Computed values

When CaSe (Fm-3m) (on the lattice of PbSe) is calculated with GW (G₀W₀@PBE), the calculated energy gap is 3.93 eV. In the lab, unstrained CaSe (Fm-3m) shows a band gap of 3.85 eV.

We ran SevenNet-0 (machine-learned potential) on TiHfCP (P4/mmm) and found that its stiffness matrix element C44 is 75.46 GPa, its Poisson's ratio (Hill) is 0.261, its speed of sound (longitudinal, polycrystalline) is 6.655 km/s, its isotropic aggregate VS is 3.784 km/s and its Debye temperature from elastic constants is 512.1 K.

We ran PET-OMAD-S (machine-learned potential) on Ba2CuO2Br (R-3m) and found that its Voigt–Reuss–Hill shear modulus is 13.00 GPa, its Young's modulus (Voigt–Reuss–Hill average) is 35.45 GPa, its stiffness matrix element C11 is 67.58 GPa, its stiffness matrix element C12 is 37.66 GPa, its stiffness matrix element C13 is 29.97 GPa and its stiffness matrix element C33 is 61.31 GPa.

When ordered Cd0.5Zn0.5Se (R3m, No. 160) is calculated with DFT-PBEsol, the crystal density is 5.513 g/cm3, the ⟨dNN⟩ is 2.492 Å, the unit cell dimension a is 4.137 Å, the c-axis lattice parameter is 20.47 Å and the ⟨dNN⟩ (Se site, 4-fold coordination) is 2.545 Å.

When TiSiO4 (I-4m2, No. 119) (uniaxially strained by +2.4% along [110]) is calculated with GW (G₀W₀@PBE), the calculated energy gap is 4.05 eV.

We ran DFT (r2SCAN) on Cu3Ir (Pm-3m) and found that its crystal density is 12.94 g/cm3, its ⟨dNN⟩ is 2.590 Å, its unit cell dimension a is 3.663 Å, its mean interatomic distance between iridium and its 12 nearest neighbouring atoms is 2.590 Å and its mean interatomic distance between copper and its 12 nearest neighbouring atoms is 2.590 Å.

We ran PET-OMat-S (machine-learned potential) on PtSnO2 (R-3m, No. 166) and found that its B0 is 111 GPa.

When Janus SnSSe (P3m1, No. 156) ((0001) in-plane biaxial strain of +2%) is calculated with hybrid DFT (HSE06), the calculated direct gap Eg,dir is 1.528 eV.

We ran DFT-PBE on AlBNP (P3m1) (-1% uniaxial strain along [11-20]) (remark: doubtful) and found that its conduction-band effective mass is 0.43 m_0.

When ordered ZnS0.5Te0.5 (P3m1, No. 156) (at p = 2 GPa) is calculated with DFT-PBEsol (remark: doubtful: the gap is so narrow that the bands may be inverted), the conduction-band effective mass is 0.13 m_0.

When BaS (Fm-3m, No. 225) (lattice fixed to that of PbS) is calculated with GW (G₀W₀@PBE), the calculated direct gap Eg,dir is 2.697 eV. As measured, unstrained BaS (NaCl type, Fm-3m) has a smallest direct gap of 3.94 eV (single crystal, 2 K, direct gap at X point).

We ran rSCAN on HfSiC2 (R3m, No. 160) (uniaxially strained by +1% along [0001]) (remark: doubtful) and found that its conduction-band effective mass is 0.62 m_0.

We ran PBE+D3 on cubic BAs (F-43m) (+2.4% biaxial strain in the (001) plane) and found that its hole eff. mass (directional harmonic avg.) is 0.216 m_0, its E_strain is 14.14 meV per atom and its average of the two in-plane principal stresses (tension taken as positive) is 6.643 GPa.

When antifluorite Li2S (Fm-3m, No. 225) (uniaxially strained by -2% along [111]) is calculated with PET-OMAD-S (machine-learned potential), the cell volume per atom is 14.9 Å³ per atom. As measured, unstrained Li2S (Fm-3m) has a volume of 15.62 Å³/atom (diffraction).

When cubic BaF2 (at p = 6 GPa) is calculated with HSE06@PBE, the calculated direct gap Eg,dir is 9.477 eV. In the lab, BaF2 (fluorite, Fm-3m) at ambient pressure shows a smallest direct gap of 11.0 eV (single crystal, Γ15-Γ1 interband transition, above exciton peak, reflection spectra).

When zinc-blende InP (uniaxially strained by +2.4% along [110]) is calculated with DFT-PBE, the conduction-band effective mass is 0.03 m_0. As measured, unstrained InP (F-43m) has an electron mass of 0.078 m_e (298 K).

When B2 RuAl (Pm-3m, No. 221) is calculated with DFT-PBE, the density of states within about 0.2 eV of the Fermi energy is 0.781 states/eV per atom, the mean magnitude of the group velocity on the Fermi surface is 5.634 10⁵ m/s, the orientationally averaged unscreened plasma frequency is 7.862 eV and the direction-averaged ρλ is 5.529 10⁻¹⁶ Ω m².

When delafossite CuAlO2 (R-3m) (at 8 GPa) is calculated with DFT-PBEsol, the B0 is 215 GPa. In experiments on CuAlO2 (R-3m), the bulk modulus is 200 GPa (high-pressure X-ray diffraction).

When NbSiC2 (P-4m2, No. 115) is calculated with DFT-PBEsol, the cell volume per atom is 12.2 Å³ per atom.

We ran DFT-PBEsol on zinc-blende ZnS (F-43m) (-1.2% biaxial strain in the (001) plane) (remark: without LO-TO splitting) and found that its ω_max(Γ) is 288 1/cm. In experiments on unstrained ZnS (F-43m), the highest zone-centre phonon is 277.5 cm⁻¹ (16 K, Raman scattering).

When rock-salt NaF (Fm-3m) (-2% uniaxial strain along [110]) is calculated with PBE+D3, the cell volume per atom is 12.5 Å³ per atom. Experiment gives unstrained NaF (Fm-3m) a volume of 12.49 Å³/atom (341 K, diffraction).

When hcp Mg (P63/mmc, No. 194) is calculated with DFT-PBEsol, the crystal density is 1.793 g/cm3, the ⟨dNN⟩ is 3.147 Å, the unit cell dimension a is 3.193 Å, the c-axis lattice parameter is 5.100 Å and the ⟨dNN⟩ (Mg site, 12-fold coordination) is 3.170 Å. In the lab, it shows a density of 1.738 g/cm³ (hcp, 293 K) and a = 3.2, c = 5.2 Å.

We ran EAM (force field) on Ag (Fm-3m, No. 225) (shear strain of +1.5% between the [001] and [110] directions) and found that its E_strain is 0.682 meV per atom and its shear component of the stress tensor is 0.852 GPa.

When NaAlSi (P4/nmm, No. 129) (at p = 6 GPa) is calculated with PET-OMAD-S (machine-learned potential), the Voigt–Reuss–Hill shear modulus is 29.98 GPa, the Young's modulus (Voigt–Reuss–Hill average) is 77.98 GPa, the stiffness matrix element C11 is 114.7 GPa, the stiffness matrix element C12 is 53.71 GPa, the stiffness matrix element C13 is 36.24 GPa and the stiffness matrix element C33 is 107.8 GPa.